DFT results

Compound; Symmetry; System; Functional; Remark; Magnetization M [μB/atom]; measured
VH4O2ICl; Cm; -; DFT-PBEsol; not the ground state; 0.33; -
Cu2AlFeS4; I-4; -; DFT-PBEsol; -; 0.55; -
MoCo8; I4/mmm; (100) surface, 14.9 Å film; DFT-PBEsol; -; 1.11; -
Cs2UI2Br4; I4/mmm; -; AM05+U+SOC; -; 0.16; -
GdOCl; P4/nmm; (100) surface, 7.8 Å film; HSE03; -; 2.33; -
(112̄0) Ni₅PdCo₂ surface; R3m, #160; 6.3-Å-thick slab; DFT-PBEsol; -; 0.92; -
(110) Heusler InAu₂Gd surface; -; 4.9-Å-thick slab; PBEsol+SOC; -; 1.75; -
Ir₄Cr; -; (110) thin film, around 8 Å thick, {210} surface in the parent cubic setting; DFT (LDA); -; 0.08; -
(001) Al₄CrHf surface; Pmma, #51; 13.1-Å-thick slab; DFT (r2SCAN); -; 0.47; -
NiFeCo₂; Pmm2, #25; -; DFT-PBEsol; -; 1.54; -
Zr4Fe3RuCo16; P-43m; -; DFT-PBEsol; -; 1.23; -
NdRu2P2; I4/mmm; (100) surface, 4.0 Å film; DFT-PBEsol; "not the ground state; doubtful: the run may have ended in a false, metastable or unconverged electronic or spin state"; 0.02; -
Fe2CoPt; I-4m2; -; BEEF-vdW; -; 1.84; -
(010) BiMnS₂Cl surface; Pnma, #62; 5.7-Å-thick slab; DFT (LDA); not the ground state; 1.00; -
Na2SrCoO4; I-4; (100) surface, 8.5 Å film; r2SCAN+rVV10; -; 0.38; -
MnCoZn2; I4/mmm; (100) surface, 3.6 Å film; DFT (r2SCAN); -; 1.50; -
KRbMnF5; Pmmm; -; LDA+U; -; 0.50; -
AlFe₂Cr; F4̄3m, #216; -; optPBE-vdW; doubtful; 0.61; AlFe2Cr (L21, Fm-3m): saturation moment per atom 0.417 μB (4.2 K)
V₂Sc₂AsP₃O₁₆; Cm, #8; -; hybrid DFT (HSE06); -; 0.17; -
BiYIr₄O₁₂; C2/m, #12; -; DFT (LDA); -; 0.17; -
InCu₂Gd; -; (110) thin film, approximately 9 Å thick, with Ti on the outermost Gd sites; hybrid DFT (HSE06); -; 1.05; -
(100) PtFe₃ surface; I4/mmm, #139; 3.7-Å-thick slab; hybrid DFT (HSE06); doubtful: the run may have ended in a false, metastable or unconverged electronic or spin state; 2.56; -
(100) Pt₅Co surface; Cmmm, #65; 7.7-Å-thick slab; DFT (r2SCAN); -; 0.54; -
IrUSi₃; I4mm, #107; -; DFT-PBEsol; -; 0.44; saturation moment per atom 0.132 μB (single crystal, in a saturating field, along c, 2 K, magnetisation)